First-principles data

HSE06 run on SbTe2 (C2/m) finished: computed minimum direct energy gap = 0.45 eV
HSE06 run on NaInO2 (R-3m) finished: computed minimum direct energy gap = 3.74 eV, computed E_g^SOC = 3.65 eV [experiment: band gap 3.9 eV (powder)]
r2SCAN+U+rVV10 run on ZnWO4 (P2/c) finished: computed minimum direct energy gap = 3.45 eV
HSE06 run on BiScTe3 (R3m) finished: computed minimum direct energy gap = 1.44 eV
HSE06+D3 run on CdIn4Sb4Se (R3m) finished: computed minimum direct energy gap = 0.48 eV, computed E_g^SOC = 0.22 eV, ρ = 5.84 g/cc, E_hull (compound itself excluded from the hull) = 21 meV atom⁻¹
HSE06+D3 run on CaMgP2Se6 (R3) finished: computed minimum direct energy gap = 3.08 eV, computed E_g^SOC = 3.03 eV, ρ = 4.17 g/cc, E_hull (compound itself excluded from the hull) = 36 meV atom⁻¹
HSE06 run on Cu2ZnGeTe4 (I-42m) finished: computed minimum direct energy gap = 0.52 eV, computed E_g^SOC = 0.17 eV
HSE06 run on BaCuSeF (P4/nmm) finished: computed minimum direct energy gap = 2.55 eV, computed E_g^SOC = 2.47 eV [experiment: band gap 3.0 eV (298 K, bulk sample, undoped), band gap 3.0 eV (optical measurement)]
HSE06 run on AuTa3O8 (P2_1/c) finished: computed minimum direct energy gap = 2.76 eV, computed E_g^SOC = 2.54 eV
r2SCAN+U run on Fe4As5O13 (P-1) finished: computed minimum direct energy gap = 1.20 eV, computed E_g^SOC = 1.17 eV
HSE06+D3 run on BiTeI (P3m1) finished: computed minimum direct energy gap = 1.56 eV, computed E_g^SOC = 0.24 eV, ρ = 7.21 g/cc, E_hull (compound itself excluded from the hull) = -21 meV atom⁻¹ [experiment: optical gap 0.39 eV (295 K, absorption), density 6.91 g/cm³ (experimental density); BiTeI (P-3m1): band gap 0.38 eV]
HSE06 run on Hg2ZnTe3 (Cc) finished: computed minimum direct energy gap = 0.59 eV, computed E_g^SOC = 0.29 eV
HSE06 run on GdBiO3 (R-3) finished: computed minimum direct energy gap = 3.89 eV, computed E_g^SOC = 3.68 eV [experiment: GdBiO3 (fluorite-type cubic, Fm-3m): band gap 2.25 eV (powder, UV-Vis diffuse reflectance)]
HSE06 run on Sr-fresnoite (Sr2TiSi2O8) finished: computed minimum direct energy gap = 6.18 eV, computed E_g^SOC = 6.08 eV, ρ = 3.78 g/cc, E_hull (compound itself excluded from the hull) = 34 meV atom⁻¹
HSE06 run on BaTi5O11 (P21/c) finished: computed minimum direct energy gap = 4.29 eV
HSE06 run on AgZnGaS3 (C222_1) finished: computed minimum direct energy gap = 2.44 eV